First-principles data

1. SrV4O10 in P-1: derived from Berry phases for the Born charges (r²SCAN+U) largest principal component of the Born dynamical charge on vanadium 5.94 e
2. Zr$_{3}$S in P4$_{2}$/n, no. 86: r²SCAN net magnetic moment μ 0.00 Bohr magnetons per atom
3. Mn$_{2}$BaGe$_{2}$ in I4/mmm, no. 139: phonons alone in PBEsol, with the spins held in order, at 300 K electron mean free path due to electron-phonon scattering at 300 K 5.5 nm, phonon contribution to the electrical resistivity at 300 K 79.02 micro-ohm cm
4. calcium ferrite-type magnesium aluminium oxide in Pnma, no. 62: HSE calculated minimum direct energy gap 7.18 eV
5. ordered Mg$_{0.25}$Zn$_{0.75}$O in Pmn2$_{1}$, no. 31, (210) surface: r²SCAN+rVV10 surface energy 1.37 J/m^2
6. Sn$_{2}$Te$_{5}$ in C2/m, no. 12: r²SCAN with the gap of HSE06, with independent particles Im(ñ) of the film at 365 nm 3.13, Re(ñ) of the film at 365 nm 2.68
7. actinium oxybromide in P4/nmm, no. 129: rev-vdW-DF2 volume per atom 23.0 Å3/atom; vs experiment: volume 22.62 Å³/atom (diffraction)
8. Rh$_{2}$SrGe$_{2}$ in I4/mmm, no. 139: r²SCAN minimum over directions of the phonon-limited resistivity ρ at 300 K (r2SCAN, with SOC correction if any) 10.52 micro-ohm cm